[DFT-r2SCAN] monoclinic Hf2Ta6Si3Ge (C2): volume = 16.7 Å³ per atom
[DFT-HSE06] tetragonal MgAg2SiTe4 (I-42m): volume = 31.3 Å³ per atom
[DFT-HSE06] tetragonal Rb2PdH4 (I4/mmm): volume = 21.7 Å³ per atom [experimental value: Rb2PdH4 (P42/mnm): volume = 20.60 Å³/atom (diffraction)]
[MACE-MPA-0 (machine-learned potential)] BaSnNb2O8 (C2/m): volume = 18.1 Å³ per atom
[DFT-r2SCAN] monoclinic CuCoS2 (P21/m): volume = 16.0 Å³ per atom
[MACE-MPA-0 (machine-learned potential)] Rh3Cu2Ag2 (Cmcm): volume = 14.8 Å³ per atom
[DFT-PBEsol] monoclinic Al8N4P2SbAs (Pm): volume = 15.3 Å³ per atom
[DFT-r2SCAN] orthorhombic Nb3MoRu2 (Cmmm): volume = 16.0 Å³ per atom
[SevenNet-l3i5 (machine-learned potential)] hexagonal FeCoPt (P-6m2): volume = 12.7 Å³ per atom
[DFT-r2SCAN] tetragonal IrRhGe4 (I41/amd): volume = 17.1 Å³ per atom
[DFT-PBEsol] orthorhombic Cs2TaBr3ClI2 (Fmm2): volume = 35.8 Å³ per atom
[DFT-PBEsol] orthorhombic MgTiAu4 (Cmmm): volume = 16.6 Å³ per atom